First-principles data

With LDA (VWN), we obtain for Hf2SnN (P63/mmc) (on the lattice of Hf2GeN) a density of states within about 0.2 eV of the Fermi energy of 0.395 states/eV per atom.

Calculations on Ca2Sb2O7 (C2/m) with r²SCAN yield a volume of 16.1 Å3/atom. In experiments on Ca2Sb2O7 (Fd-3m), the volume is 12.27 Å³/atom (diffraction).

Calculations on SnO2 (P3_221) with PBEsol yield a lowest zone-center optical phonon frequency (negative if imaginary) of 96.15 cm^-1.

With BEEF-vdW, we obtain for W2Al2S5O3 (P1) a theoretical band-gap energy of 0.00 eV.

Calculations on Rb2SrCd2S4 (C2/m) with LDA yield a theoretical band-gap energy of 1.49 eV.

With r²SCAN, we obtain for In2Al5As6Sb (R3m) (-1.5% biaxial strain in the (0001) plane) a volume of 24.7 Å3/atom.

With PBEsol, we obtain for Ti3Ge (Pm-3m) a C44 of 95.59 GPa, a free-carrier plasma energy averaged over all directions of 3.781 eV, a direction-averaged ρλ of 10.59 10⁻¹⁶ Ω m² and a Hill-averaged Poisson ratio of 0.344.

With PBEsol, we obtain for SrMgSi (P42/mmc) a volume of 29.1 Å3/atom.

Calculations on PbSnSSe (R3m) (at 2 GPa) with r2SCAN+SOC (remark: doubtful: the gap is so narrow that the bands may be crossed or inverted) yield a theoretical lowest direct bandgap of 0.075 eV.

Calculations on CoRhAg2Te8 (C2/m) with PBEsol yield a longitudinal acoustic velocity (polycrystalline average) of 3.122 km s⁻¹, a speed of sound (shear waves, polycrystal) of 1.792 km s⁻¹ and a θD from elastic constants of 203.8 K.

With r²SCAN, we obtain for InAl7N5AsP2 (Pm) a volume of 14.5 Å3/atom.

Calculations on InAl3P4 (Amm2) with r²SCAN yield a lowest zone-center optical phonon frequency (negative if imaginary) of 73.04 cm^-1, a mean phonon thermal conductivity κph at a temperature of 300 K of 38.05 W/m·K and a directionally averaged lattice thermal conductivity at 300 K without isotope scattering of 38.13 W/m·K.

Calculations on NbBSe (R-3m) (+1.5% uniaxial strain along [1-100], other dimensions held) with HISS+SOC yield a theoretical band-gap energy of 0.00 eV.

Calculations on ordered Si0.5Ge0.125Sn0.375 (Cmm2) with HSE06 yield a K0 of 69 GPa.

Calculations on SrZnGa (P63/mmc) with PET-OMat-S (machine-learned potential) yield a lowest zone-center optical phonon frequency (negative if imaginary) of 59.15 cm^-1.

Calculations on Ba2BiSbO6 (R-3) (-2% biaxial strain in the (0001) plane) with r²SCAN yield a low-frequency dielectric constant of 30.7.